Calculations on Ca2Ta2O7 [Fd-3m] with r2SCAN, quasi-harmonic to first order yield a r²SCAN orientation-averaged coefficient of linear thermal expansion at room temperature of 7.0 ppm/°C, an average linear thermal expansion coefficient from 300 to 1000 K calculated with r2SCAN of 8.2 ppm/°C, an average Grüneisen parameter at room temperature (r2SCAN) of 1.35 and a r2SCAN thermal pressure coefficient at room temperature of 3.39 MPa/K. With r2SCAN, we obtain for ScPSe [Pnma] a calculated band gap of 0.0 eV. Calculations on RhScO3 [Ibca] with r2SCAN yield a formation energy of -2.3 eV/atom. Calculations on Rb3Y18Sn4Se17 [C2/m] with PBEsol yield a bulk modulus of 60 GPa. With PBEsol, we obtain for Th6N5F [C2/m] a bulk modulus of 173 GPa. Calculations on ZrPaSrKO6 [P21] with r2SCAN yield a self-trapping energy of the electron polaron of 0.93 eV, a depth of the electron polaron state below the conduction band minimum of 1.88 eV and an energy gain from electron self-localization on a metal or metalloid atom of 0.93 eV. Calculations on Cu15Se8 [P21] with r2SCAN yield a rigidity modulus of 22 GPa and a modulus of elasticity of 61 GPa. Calculations on K3B6O10Br [R3m] with HSE06 yield a calculated band gap of 6.7 eV. With r2SCAN+rVV10, we obtain for Ba2IF3 [P4/nmm] a STH binding energy of 0.43 eV, an ε_STH − ε_VBM of 1.44 eV and a self-trapped hole (STH) migration energy of 0.08 eV. Calculations on cesium tetrathioantimonate [Pnma] with r2SCAN+rVV10 yield a V/N of 36 Å³/atom. Experiment gives Cs3SbS4 (Pnma) a volume of 36.21 Å³/atom (298 K, diffraction). With r2SCAN, we obtain for TaCa2SbO7 [Imma] a bulk modulus of 156 GPa. With r2SCAN+rVV10, we obtain for Bi2Pb2Sr [Cmcm] a formation energy of -0.4 eV/atom.